{"compound": "NaLuTi2O6", "space_group": "Pmn21", "method": "r2SCAN", "r2SCAN Boltzmann-transport lattice thermal conductivity κ_l along the best-conducting direction at 300 K [W m⁻¹ K⁻¹]": 3.81, "r2SCAN isotope effect P = (κ_pure − κ_nat)/κ_nat on the lattice thermal conductivity at 300 K [%]": 0.46}
{"compound": "SrAg2SnS4", "space_group": "I222", "method": "r²SCAN+rVV10", "total magnetic moment per atom [Bohr magnetons per atom]": 0.00}
{"compound": "ZnSnF4", "space_group": "Cmc21", "method": "r²SCAN+rVV10", "K_0 [GPa]": 49}
{"compound": "β-Ga2Se3", "space_group": "Cc", "method": "HSE06 with spin-orbit coupling", "E_g (HSE06+SOC) [eV]": 1.89}
{"compound": "kesterite Cu2ZnSiTe4", "method": "r2SCAN", "density ρ [g/cm3]": 5.71, "signed distance to the hull of all other phases (positive above) [meV atom⁻¹]": 9, "cohesive energy of the solid [eV/atom]": 3.11, "expt.": "Cu2ZnSiTe4 (tetragonal): density = 5.795 g/cm³ (from X-ray cell)"}
{"compound": "Ca3GdTe4", "space_group": "R-3m", "method": "r2SCAN", "mean atomic volume [Å^3/atom]": 31.7}
{"compound": "BiTiNbO6 (010)", "space_group": "Pna21", "method": "r2SCAN", "surface energy [J/m^2]": 0.77}
{"compound": "V12O29", "space_group": "Pm", "method": "r²SCAN+U", "remark": "the magnetic order is undecided", "largest atomic magnetic moment [μB]": 0.98, "net magnetization [T]": 0.04, "modulus of the electron spin polarization P(E_F) [%]": 99, "FM stabilisation energy against the most favourable competing order [meV per magnetic atom]": 0.0}
{"compound": "Ta2Se", "space_group": "P4/nmm", "method": "r²SCAN+rVV10", "width of the photon-energy range with indefinite permittivity [eV]": 0.00, "metric chroma (C*)": 7, "CIELAB lightness": 74, "CIELAB red–green component": 4, "b*": 5, "minimum plasma frequency over polarization directions [eV]": 2.18}
{"compound": "CdInSbSe", "space_group": "R3m", "method": "HSE06+D3", "calculated minimum direct energy gap [eV]": 0.52, "density ρ [g/cm3]": 5.79, "signed distance to the hull of all other phases (positive above) [meV atom⁻¹]": 37}
{"compound": "Zr6FeGa2", "space_group": "P-62m", "method": "PBEsol", "K_0 [GPa]": 117}
{"compound": "NaBaSbSe3", "space_group": "P21/c", "method": "HSE06", "calculated band-gap energy [eV]": 2.26}
{"compound": "MnGa3", "space_group": "P42/mnm", "method": "r2SCAN", "formation energy [eV/atom]": -0.09}
{"compound": "Zr5CuIn3", "space_group": "P-62m", "method": "r2SCAN", "mean atomic volume [Å^3/atom]": 21.5}
{"compound": "Ti3NbMn3", "space_group": "P-6m2", "method": "r2SCAN", "density ρ [g/cm3]": 6.26, "signed distance to the hull of all other phases (positive above) [meV atom⁻¹]": 38, "cohesive energy of the solid [eV/atom]": 4.38, "total DOS at the Fermi energy [per eV per atom]": 0.86}
{"compound": "rocksalt titanium(III) nitride", "space_group": "Fm-3m", "method": "r2SCAN", "mean atomic volume [Å^3/atom]": 9.5, "expt.": "volume = 9.49 Å³/atom (diffraction)"}
{"compound": "Y5Al2O2 (121)", "space_group": "Imma", "method": "r2SCAN", "surface energy [J/m^2]": 1.01}
{"compound": "RhZn", "space_group": "Pm-3m", "method": "r2SCAN", "shear modulus [GPa]": 84, "Young's modulus (Y) [GPa]": 220}
{"compound": "TiSnO4", "space_group": "P-421m", "system": "temperature: 900, bands: hse06, carriers: holes, doping: 19", "method": "strained cells' levels (r²SCAN, without spin-orbit coupling)", "valence-band deformation potential [eV]": 1.0}
{"compound": "ordered Mg0.125Zn0.875O (21-30)", "space_group": "P3m1", "method": "r²SCAN+rVV10", "surface energy [J/m^2]": 1.40}
{"compound": "Cu2GeTe2S", "space_group": "Imm2", "method": "r²SCAN+rVV10, with independent particles", "optical constant k of the film at 365 nm": 1.44, "thin-film refractive index (n) at λ = 365 nm": 3.09}
{"compound": "LiMgAg4", "space_group": "C2/m", "method": "r2SCAN", "calculated band-gap energy [eV]": 0.00}
{"compound": "NbMnSi", "space_group": "P-62m", "method": "r2SCAN", "formation energy [eV/atom]": -0.60}
{"compound": "Sr3LaFe2Ta2O12", "space_group": "P1", "system": "(011) surface", "method": "r2SCAN", "surface energy [J/m^2]": 1.08}
{"compound": "Th5As4Se (103)", "space_group": "Immm", "method": "r2SCAN", "surface energy [J/m^2]": 1.10}
{"compound": "Nb4GaB", "space_group": "P4/mcc", "method": "r2SCAN", "calculated band-gap energy [eV]": 0.00}
{"compound": "CoAl5", "space_group": "I4/mcm", "method": "r2SCAN", "λ⟨ω²⟩ (r2SCAN, with any SOC correction) [meV²]": 234, "r2SCAN logarithmically averaged phonon energy ħω_log, with the spin-orbit coupling correction if any [meV]": 23.5}
{"compound": "Zn3CoFe8O16", "space_group": "Cm", "method": "r²SCAN+U", "density ρ [g/cm3]": 5.29, "signed distance to the hull of all other phases (positive above) [meV atom⁻¹]": 6}
{"compound": "ordered Cd0.25Zn0.75S", "space_group": "Pmn21", "method": "r²SCANh", "static k value": 8.4}
{"compound": "β-pyrochlore CsW2O6", "system": "double counting: following, bands: r2scan, kelvin: 600", "method": "r²SCAN+DMFT at 600 K with no U on the anions", "sensitivity of the electrical resistivity to a factor-of-ten decrease in the assumed scattering rate [%]": 39, "paramagnetic-state electron thermal conductivity at 600 K from dynamical mean-field theory [W m⁻¹ K⁻¹]": 2.8}
{"compound": "BaAl2Sb2O7 (0001)", "space_group": "R32", "method": "r2SCAN", "ionization potential [eV]": 4.84}
{"compound": "Na2TiNbSi2O8(PO4)", "space_group": "Cc", "system": "(100) slab", "method": "r2SCAN", "surface energy [J/m^2]": 0.86}